r2SCAN predicts that Hf₂TaAl intermetallic (space group P4/mmm) has a DOS within ~0.2 eV of E_F of 0.962 states/eV per atom, an average Fermi velocity of 2.975 10⁵ m/s, a Drude plasma energy ħω_p averaged over directions of 3.950 eV, an in-plane Drude plasma frequency of 3.592 eV, a Drude ħω_p (c-axis component) of 4.583 eV and a bulk resistivity × MFP, directional mean of 12.63 10⁻¹⁶ Ω m². PET-OMAD-S (machine-learned potential) predicts that ordered Si₀.₅Ge₀.₅ (space group Fmmm) (at 2 GPa) (remark: without LO-TO splitting) has a highest Γ-point phonon frequency of 502 cm-1. As measured, Si0.5Ge0.5 (diamond-type random alloy, Fd-3m) has a highest zone-centre phonon of 490 cm⁻¹ (film, 300 K, Raman scattering). PBEsol gives TiTaW2Si2 (space group Fmm2) a formation energy from the elements of -0.47 eV per atom. r2SCAN gives Sr₄In₆O₁₂Te (space group I4̄3m) an a-axis length of 10.24 Å, a theoretical density of 4.199 g cm⁻³, an average nearest-neighbor distance ⟨d_NN⟩ of 2.162 Å and a mean interatomic distance between strontium and its 3 nearest neighbouring atoms of 2.399 Å. r2SCAN predicts that Cd3ZnTe3S (space group Pmm2) (remark: without LO-TO splitting) has a highest Γ-point phonon frequency of 256 cm-1. optB88-vdW predicts that tellurium (space group P3₁21) has a cell volume per atom of 34.7 Å^3/atom. In the lab, it shows a volume of 33.99 Å³/atom (diffraction). HISS predicts that TaMn₄Ru intermetallic (space group F4̄3m) (-1% biaxial strain in the (111) plane) has a DOS within ~0.2 eV of E_F of 0.456 states/eV per atom, an E(ε) − E(0) of 4.015 meV per atom and an average of the two in-plane principal stresses (tension taken as positive) of -5.439 GPa. MACE-MPA-0 (machine-learned potential) predicts that AgRhTe2 (space group R-3m) has a minimum optical phonon frequency ω_min at the Γ point (imaginary modes negative) of 41.65 cm-1. PBEsol predicts that HfV₅ intermetallic (space group Cmmm) (on the lattice of NbV5) has an average nearest-neighbor distance ⟨d_NN⟩ of 2.503 Å and a mean distance d_avg of the 14 nearest atoms from the Hf site of 2.837 Å. r2SCAN predicts that Ba4Ge3O10 (space group I4/mmm) (+1.5% uniaxial strain along [110], other dimensions held) has a calculated smallest valence-to-conduction band gap at the same k-point of 1.149 eV. r2SCAN gives ordered Hg₀.₂Zn₀.₈Te (space group I4̄) a Debye temperature from elastic wave velocities of 205.4 K. PET-OMAD-S (machine-learned potential) gives In₆GaN₂As₅ (space group R3m) a cell volume per atom of 23.8 Å^3/atom. MEAM (force field) predicts that MoPt2-type VNi₂ (-1.6% biaxial strain in the (010) plane) (remark: doubtful: it relaxed to a cell whose proportions differ from the given one's by over 8%) has an E(ε) − E(0) of 10.31 meV per atom and an average of the two in-plane principal stresses (tension taken as positive) of -8.686 GPa. PET-OMat-S (machine-learned potential) gives Pd₃In₂ intermetallic (space group I4/mmm) a second-order elastic constant C11 of 120.9 GPa, a second-order elastic constant C12 of 121.9 GPa, a second-order elastic constant C13 of 102.0 GPa, a second-order elastic constant C33 of 167.0 GPa and a second-order elastic constant C44 of 42.14 GPa. HSE06 predicts that Nb₄Mo₃Ir intermetallic (space group Pmmm) has a bulk elastic modulus of 248 GPa. r2SCAN predicts that Pb₂CdS₂Se (space group P3m1) has an a-axis length of 4.150 Å, a c-axis lattice parameter of 10.18 Å, a theoretical density of 7.325 g cm⁻³ and an average nearest-neighbor distance ⟨d_NN⟩ of 2.885 Å. r²SCAN+D4+SOC predicts that Cu₄Al intermetallic (space group Cmmm) has a DOS within ~0.2 eV of E_F of 0.305 states/eV per atom. LDA gives Sr₂AgZn intermetallic (space group P4/mmm) (remark: doubtful) an average Fermi velocity of 4.693 10⁵ m/s. TASK predicts that SrBi₂HfO₆ (strontium bismuth hafnium oxide) (space group R3) has a m_e* of 0.95 m_e. PET-OMat-S (machine-learned potential) predicts that Zr₂TaC₃ (zirconium tantalum carbide) (space group P3̄m1) (remark: without LO-TO splitting) has a highest Γ-point phonon frequency of 630 cm-1. HSE06 predicts that MgPd₂Ag intermetallic (space group P4/mmm) has a calculated energy gap of 0.00 eV. HSE06 predicts that TaTiSi₂ (tantalum titanium silicide) (space group Amm2) has a polycrystalline transverse sound velocity of 3.596 km/s and a Debye temperature from elastic wave velocities of 485.4 K. HSE12s gives ordered TiMoS₂.₅Te₁.₅ (space group P3m1) a calculated energy gap of 0.00 eV. PBEsol gives Ga2BN2Sb (space group Cm) a cell volume per atom of 15.1 Å^3/atom.